{"compound": "AgI", "space_group": "F-43m", "method": "HSEsol", "clamped-ion dielectric permittivity ε(∞)": 4.54, "lab value": "electronic permittivity = 4.9 (zincblende)"}
{"compound": "BaIn2O4", "space_group": "P21/c", "method": "rVV10", "E_form [eV atom⁻¹]": -2.05}
{"compound": "orthorhombic Pd₂Ga", "space_group": "Pnma", "method": "rev-vdW-DF2", "E_form [eV atom⁻¹]": -0.62, "lab value": "formation enthalpy = -193.2 kJ/mol (powder, direct synthesis calorimetry)"}
{"compound": "GdMnO3", "space_group": "Pnma", "method": "revPBE", "longitudinal sound speed [km/s]": 5.37, "transverse sound speed cT [km/s]": 2.90, "TD [K]": 416, "lab value": "Debye temperature = 474 K (calorimetric, approximate, from low-temperature specific heat)"}
{"compound": "mullite-type Bi₂Fe₄O₉", "method": "HSE06+D3", "remark": "D3 may have made this false", "E_form [eV atom⁻¹]": -1.59}
{"compound": "B1 KI", "method": "r²SCAN+rVV10, Reuss's bound at 300 K", "K0 [GPa]": 12, "lab value": "bulk modulus = 11.7 GPa"}
{"compound": "zincochromite (ZnCr₂O₄)", "method": "LDA", "effective isotropic shear modulus μ [GPa]": 55.4, "E (polycrystalline average) [GPa]": 153, "ν_iso": 0.381, "stiffness matrix element C11 [GPa]": 284, "stiffness matrix element C12 [GPa]": 179, "stiffness matrix element C13 [GPa]": 179}
{"compound": "tetragonal CsAuBr₃ perovskite", "space_group": "I4/mmm", "method": "vdW-DF3-opt2", "a-axis lattice constant [Å]": 7.679, "lattice parameter c [Å]": 11.269, "lab value": "a = 7.759, c = 11.308 Å (tetragonal distorted perovskite, powder X-ray diffraction)"}
{"compound": "CsCl-type TlBr", "space_group": "Pm-3m", "method": "HSE06+D3", "effective isotropic shear modulus μ [GPa]": 11.7, "E (polycrystalline average) [GPa]": 30.5, "ν_iso": 0.299, "stiffness matrix element C11 [GPa]": 42.6, "stiffness matrix element C12 [GPa]": 16.5, "stiffness matrix element C13 [GPa]": 16.5, "lab value": "shear modulus = 8.8 GPa, Young's modulus = 24 GPa, Poisson's ratio = 0.324 (CsCl type, single crystal, 293 K, Hill average of single-crystal constants, ultrasonic pulse), C11 = 37.3 GPa (CsCl type), C12 = 14.8 GPa (single crystal, 293 K, ultrasonic)"}
{"compound": "CrBr3", "space_group": "R-3", "method": "BEEF-vdW", "net magnetization [μB/atom]": 0.75, "lab value": "saturation moment per atom = 0.75 μB (layered rhombohedral, magnetization)"}
{"compound": "hexagonal YAuGe", "space_group": "P6₃mc", "method": "HSE06", "TD [K]": 291, "lab value": "Debye temperature = 289 K (calorimetric, T^3 term of the low-temperature specific heat)"}
{"compound": "YbCl2", "space_group": "Pbca", "method": "GGA-PBE", "E_form [eV atom⁻¹]": -2.25, "lab value": "formation enthalpy = -2.762 eV/atom (298 K)"}
{"compound": "rhombohedral Tl₂O", "space_group": "R-3m", "method": "r²SCAN+D3", "volume per atom [Å³/atom]": 22.9, "lab value": "volume = 22.51 Å³/atom (diffraction)"}
{"compound": "orthorhombic Ba₂BiInSe₅", "space_group": "Cmc2₁", "system": "lattice parameters and atomic positions from r2SCAN+rVV10", "method": "r²SCANh", "calculated energy band gap [eV]": 1.90, "lab value": "band gap = 1.4 eV"}
{"compound": "cubic CaF₂", "space_group": "Fm-3m", "method": "rev-vdW-DF2", "remark": "without LO-TO splitting", "highest phonon wavenumber at q = 0 (without LO–TO splitting) [cm^-1]": 321, "lab value": "highest zone-centre phonon = 320 cm⁻¹ (fluorite, Raman spectroscopy)"}
{"compound": "pyrite-type NiS2", "space_group": "Pa-3", "system": "on the r2SCAN structure", "method": "mTASK", "calculated minimum direct band gap [eV]": 1.35}
{"compound": "Ni2SiO4", "space_group": "Fd-3m", "method": "rVV10", "volume per atom [Å³/atom]": 9.7, "lab value": "volume = 9.30 Å³/atom (296 K, diffraction)"}
{"compound": "tetragonal Ca₁₂Al₁₄O₃₃", "space_group": "I-4", "method": "r²SCAN", "E_form [eV atom⁻¹]": -3.29, "lab value": "Ca12Al14O33 (I-43d): formation enthalpy = -4617 kcal/mol, or -3.393 eV/atom (298 K)"}
{"compound": "monoclinic NbS₂Cl₂", "space_group": "C2/m", "method": "HSE06", "remark": "it relaxed far from the starting structure", "calculated energy band gap [eV]": 2.67, "lab value": "band gap = 1.89 eV (single crystal, 298 K, indirect, optical absorption)"}
{"compound": "monoclinic Cs₃Nb₂AsSe₁₁", "space_group": "Cc", "method": "revPBE", "a-axis lattice constant [Å]": 16.005, "unit-cell edge length b [Å]": 15.077, "lattice parameter c [Å]": 10.880, "lattice angle β [degrees]": 95.51}
{"compound": "AlSb", "space_group": "F-43m", "method": "GGA-PBEsol", "a-axis lattice constant [Å]": 6.158, "lab value": "a = 6.14 Å (300 K)"}
{"compound": "cubic YbB₆", "space_group": "Pm-3m", "method": "r²SCAN+D3", "calculated energy band gap [eV]": 0.00, "lab value": "band gap = 0.32 eV (cubic hexaboride (CsCl-type arrangement), single crystal, 30 K, ARPES with K-dosing and non-parabolic dispersion fits)"}
{"compound": "chalcopyrite ZnGeAs₂", "space_group": "I-42d", "method": "r²SCAN+D4", "volume per atom [Å³/atom]": 22.3, "lab value": "volume = 22.40 Å³/atom (diffraction)"}
{"compound": "stannite-type Cu₂ZnSnSe₄", "method": "GGA-PBEsol", "E_form [eV atom⁻¹]": -0.36, "lab value": "Cu2ZnSnSe4 (I-4): formation enthalpy = -392 kJ/mol, or -0.5079 eV/atom (calorimetry of direct synthesis from the elements)"}